Calculated properties

Q: What does DD-r2SCANH give for CS14 (R-3m) (at 6 GPa)?
A: The calculated direct band gap is 3.390 eV.

Q: What does GGA-PBEsol give for KBaSb (P-62m)?
A: The elastic-constant Debye temperature TD is 175.4 K.

Task: estimate the mTASK result for Sn3Ge2C7 (P3m1).
Answer: mean density of states in a window of roughly ±0.4 eV centred on EF 0.037 states/eV per atom

Task: estimate the r2SCAN+rVV10 result for HfSn4S7Se3 (P3m1).
Answer: mh* (harmonic average over directions) 0.388 m_e

Measurements on unstrained LaCuO2 (R-3m) find a volume of 18.10 Å³/atom (diffraction).
Task: estimate the HSE result for delafossite LaCuO2 (R-3m) (+1.6% biaxial strain in the (10-10) plane).
Answer: volume per atom 18.4 A^3/atom

Task: estimate the MEAM (force field) result for CrCo5 (Amm2) (remark: without LO-TO splitting).
Answer: ω_max(Γ) 260 cm⁻¹

Task: estimate the HSE result for H4NiNBr3 (P63).
Answer: maximum site-projected spin moment 1.607 Bohr magnetons

Task: estimate the r2SCAN+rVV10 result for TaW3S8 (P-6m2) (on the lattice of TaW3Se8) (remark: doubtful).
Answer: mean density of states in a window of roughly ±0.4 eV centred on EF 0.190 states/eV per atom